{"compound": "fluorite-type CoSi2", "system": "(110) in-plane biaxial strain of -0.75%", "method": "GFN1-xTB (tight binding)", "V/N [Å³/atom]": 13.6, "observed": "unstrained CoSi2 (Fm-3m): volume = 12.87 Å³/atom (diffraction)"}
{"compound": "Sr2LaTaO6", "space_group": "Pmm2, #25", "method": "SevenNet-0 (machine-learned potential)", "lowest Γ-point phonon frequency excluding acoustic modes (imaginary reported as negative) [cm⁻¹]": -59.00}
{"compound": "alpha-quartz BeF2", "method": "HSE06@PBE", "calculated E_gap [eV]": 10.44}
{"compound": "Ta3PtSi4", "space_group": "Pm", "method": "PBEsol", "shortest Pt–neighbor distance in the first coordination shell [Å]": 2.379, "maximum distance from Pt to its first-shell neighbors [Å]": 2.387}
{"compound": "TaWC2", "space_group": "P4/mmm, #123", "system": "+2.4% (001) biaxial strain, out-of-plane dimension fixed", "method": "SevenNet-l3i5 (machine-learned potential)", "strain energy [meV per atom]": 27.15, "average in-plane normal stress (+ tensile, − compressive) [GPa]": 15.37}
{"compound": "Ti2ZrO6", "space_group": "Immm, #71", "system": "lattice fixed to that of Hf2ZrO6", "method": "r2SCAN", "calculated E_gap [eV]": 1.65}
{"compound": "SiO2", "space_group": "P212121, #19", "system": "(100) in-plane biaxial strain of +1.5%", "method": "Vashishta (force field)", "V/N [Å³/atom]": 13.8, "observed": "unstrained SiO2 (P212121): volume = 15.57 Å³/atom (diffraction)"}
{"compound": "CdHgS2", "space_group": "P-4m2, #115", "method": "BLYP", "lowest Γ-point phonon frequency excluding acoustic modes (imaginary reported as negative) [cm⁻¹]": 36.46}
{"compound": "MgHf2O5", "space_group": "Cmcm", "system": "on the lattice of MgTi2O5", "method": "LDA+U", "conduction-band effective mass [m₀]": 1.18}
{"compound": "ScZrRu3Ni3", "space_group": "P-4m2", "system": "+1.6% uniaxial strain along [110]", "method": "PBEsol", "average transverse strain [%]": -0.510}
{"compound": "Y2O2Te", "space_group": "I4/mmm", "system": "+2% biaxial strain in the (001) plane, other dimensions held", "method": "PBE", "m_h* (harmonic average over directions) [m₀]": 0.433}
{"compound": "Pb2FeTaO6", "space_group": "P4/mmm, #123", "system": "+2.4% (001) biaxial strain, out-of-plane dimension fixed", "method": "PBEsol", "remark": "not the ground state", "average distance from each atom to its closest neighbor [Å]": 2.134, "shortest Pb–neighbor distance in the first coordination shell [Å]": 2.661, "maximum distance from Pb to its first-shell neighbors [Å]": 3.045}
{"compound": "Al4PAs3", "space_group": "Pmm2, #25", "method": "SevenNet-l3i5 (machine-learned potential)", "V/N [Å³/atom]": 22.7}
{"compound": "ZnSnN2", "space_group": "P3m1, #156", "method": "TPSS", "V/N [Å³/atom]": 13.9}
{"compound": "AuIn4", "space_group": "C2/m", "system": "+1% biaxial strain in the (100) plane", "method": "PET-OMAD-S (machine-learned potential)", "strain energy [meV per atom]": 0.639, "average in-plane normal stress (+ tensile, − compressive) [GPa]": 0.405}
{"compound": "Cs2LiBiBr6", "space_group": "Fm-3m, #225", "system": "uniaxial [111] strain of -0.5%", "method": "PBEsol", "lattice parameter along the a axis [Å]": 11.05, "crystal density [g/cm^3]": 4.736, "average distance from each atom to its closest neighbor [Å]": 2.946, "shortest Cs–neighbor distance in the first coordination shell [Å]": 3.896, "maximum distance from Cs to its first-shell neighbors [Å]": 3.915, "average transverse strain [%]": 0.144}
{"compound": "Mn2P2S3Te3", "system": "two-dimensional structure", "method": "PBE", "density of states within about 0.2 eV of the Fermi energy [states/eV per atom]": 0.356, "degree of spin polarisation around E_F [%]": 50.42, "maximum spin magnetic moment on a single atom [μ_B]": 3.889}
{"compound": "Li2MnCoAs2", "space_group": "P-4m2, #115", "system": "(001) in-plane biaxial strain of +2.4%", "method": "PBEsol", "remark": "doubtful", "density of states within about 0.2 eV of the Fermi energy [states/eV per atom]": 0.565, "degree of spin polarisation around E_F [%]": -5.37, "maximum spin magnetic moment on a single atom [μ_B]": 2.431}
{"compound": "Li2SbAsO6", "space_group": "R-3, #148", "system": "R-3 ordered phase, 0% dissimilar pairs", "method": "r2SCAN", "E_form [eV atom⁻¹]": -1.80}
{"compound": "SiGe", "space_group": "I-4m2, #119", "method": "r2SCAN", "density of states within about 0.2 eV of the Fermi energy [states/eV per atom]": 0.339, "average Fermi velocity [10⁵ m/s]": 13.70}
{"compound": "HfZr3Cu2", "space_group": "P2/m, #10", "method": "PBE", "density of states within about 0.4 eV of the Fermi energy [states/eV per atom]": 0.687}
{"compound": "Sr2SnZrS2O4", "space_group": "I4/m", "method": "HSE06@PBE", "calculated E_gap [eV]": 4.34}
{"compound": "rock-salt NaBr", "space_group": "Fm-3m", "system": "+1.5% biaxial strain in the (111) plane", "method": "HSE06", "calculated E_gap [eV]": 5.07, "observed": "unstrained NaBr (NaCl structure, Fm-3m): band gap = 7.5 eV (approximate value)"}
{"compound": "Ga2TeSe", "space_group": "R3m, #160", "system": "+2% (0001) biaxial strain, out-of-plane dimension fixed", "method": "SevenNet-0+D3(BJ) (machine-learned potential)", "remark": "without LO-TO splitting", "highest-frequency Γ mode without LO–TO splitting [cm⁻¹]": 255}